{"compound": "hafnium silicide (Hf₃Si₂)", "space_group": "No. 127", "system": "substitutional Zr on the Hf site (6-fold site), sublattice concentration 1/18", "method": "r²SCAN", "unit-cell parameter a [angstrom]": 6.998, "length of lattice vector c [angstrom]": 3.663, "average distance from the impurity site to the 6 nearest atoms [angstrom]": 2.778, "volumetric strain based on volume per atom [%]": 0.256}
{"compound": "hafnium cobalt nickel silicide (HfCoNiSi₂)", "space_group": "No. 12", "system": "substitutional Al on the Si site (next to 3 Co, 1 Ni and 1 Si), sublattice concentration 1/12", "method": "r²SCAN", "unit-cell parameter a [angstrom]": 10.37, "lattice parameter b [angstrom]": 3.706, "length of lattice vector c [angstrom]": 7.414, "average distance from the impurity site to the 5 nearest atoms [angstrom]": 2.302, "volumetric strain based on volume per atom [%]": 0.778}
{"compound": "ordered Ta₀.₅Nb₀.₅Co₂", "space_group": "No. 216", "method": "PBE", "unit-cell parameter a [angstrom]": 6.720}
{"compound": "zinc blende Si₀.₅Ge₀.₅", "system": "substitutional As on the Ge site, 3.7% As doping", "method": "PBE", "unit-cell parameter a [angstrom]": 5.617, "average distance from the impurity site to the 4 nearest atoms [angstrom]": 2.474, "volumetric strain based on volume per atom [%]": 0.207}
{"compound": "Na6PbO5", "space_group": "I4mm", "system": "Cd substituting for Na (4-fold site), 5.56% Cd", "method": "PBE", "unit-cell parameter a [angstrom]": 7.880, "length of lattice vector c [angstrom]": 5.669, "average distance from the impurity site to the 4 nearest atoms [angstrom]": 2.228, "volumetric strain based on volume per atom [%]": 2.030}
{"compound": "wolframite-type MnMoO₄", "system": "substitutional Cr on the Mo site, sublattice concentration 1/4", "method": "PBEsol", "unit-cell parameter a [angstrom]": 4.452, "lattice parameter b [angstrom]": 5.428, "length of lattice vector c [angstrom]": 4.801, "average distance from the impurity site to the 6 nearest atoms [angstrom]": 1.953, "volumetric strain based on volume per atom [%]": -10.02}
{"compound": "C2 P1 Ta1", "system": "two-dimensional (2D) nanosheet", "method": "PBE", "unit-cell parameter a [angstrom]": 3.164, "vertical distance between the top and bottom atoms [angstrom]": 9.329}
{"compound": "yttrium scandium indium nitride (YSc₂In₂N₅)", "space_group": "No. 107", "system": "substitutional Ti on the Sc site (site 2 of 2), 10% Ti doping", "method": "PBEsol", "unit-cell parameter a [angstrom]": 3.273, "length of lattice vector c [angstrom]": 23.16, "average distance from the impurity site to the 6 nearest atoms [angstrom]": 2.203, "volumetric strain based on volume per atom [%]": -0.368}
{"compound": "Ga2 N1 P1", "space_group": "No. 160", "method": "PBEsol", "unit-cell parameter a [angstrom]": 3.509, "length of lattice vector c [angstrom]": 17.48}
{"compound": "silver copper oxide (Ag₃Cu₅O₄)", "space_group": "No. 10", "method": "PBE", "unit-cell parameter a [angstrom]": 4.386, "lattice parameter b [angstrom]": 5.943, "length of lattice vector c [angstrom]": 7.121}
{"compound": "SiGeO4", "space_group": "Cmmm", "system": "In substituting for Ge, under -2.25% of biaxial strain in the (001) plane ({001} on the underlying tetragonal axes), 1 in 4", "method": "PBEsol", "unit-cell parameter a [angstrom]": 5.926, "lattice parameter b [angstrom]": 5.991, "length of lattice vector c [angstrom]": 2.908, "average distance from the impurity site to the 6 nearest atoms [angstrom]": 2.022, "volumetric strain based on volume per atom [%]": 2.959}
{"compound": "Mg1 O4 S1", "space_group": "No. 62", "method": "PBEsol", "unit-cell parameter a [angstrom]": 8.606, "lattice parameter b [angstrom]": 6.668, "length of lattice vector c [angstrom]": 4.756, "measured": "a = 8.579, b = 6.695, c = 4.744 Å (293 K, diffraction, on the paper's own axes)"}
{"compound": "ordered Sn₀.₅Ge₀.₅C", "space_group": "No. 156", "system": "substitutional Sb on the Ge site (site 1 of 2), 12.5% Sb doping", "method": "PBE", "unit-cell parameter a [angstrom]": 3.462, "length of lattice vector c [angstrom]": 11.26, "average distance from the impurity site to the 4 nearest atoms [angstrom]": 2.177, "volumetric strain based on volume per atom [%]": 2.001}
{"compound": "cobalt sulfide (Co₃S₄)", "space_group": "No. 227", "system": "substitutional Se on the S site, 6.25% Se doping", "method": "PBE", "unit-cell parameter a [angstrom]": 9.323, "average distance from the impurity site to the 4 nearest atoms [angstrom]": 2.344, "volumetric strain based on volume per atom [%]": 0.996}
{"compound": "ordered MoS₁.₅Se₀.₅", "space_group": "No. 31", "system": "substitutional Sb on the Mo site (next to 3 S and 3 Se), 25% Sb doping", "method": "PBE+D3(BJ)", "unit-cell parameter a [angstrom]": 3.220, "lattice parameter b [angstrom]": 12.30, "length of lattice vector c [angstrom]": 5.810, "average distance from the impurity site to the 6 nearest atoms [angstrom]": 2.649, "volumetric strain based on volume per atom [%]": 7.075}
{"compound": "hafnium tin selenide (HfSnSe₄)", "system": "two-dimensional (2D) nanosheet", "method": "PBEsol", "unit-cell parameter a [angstrom]": 3.763, "mean nearest-neighbour (NN) spacing [angstrom]": 2.674, "vertical distance between the top and bottom atoms [angstrom]": 3.167, "average distance between Sn and its 6 nearest neighbours [angstrom]": 2.716, "average distance between Hf and its 6 nearest neighbours [angstrom]": 2.669}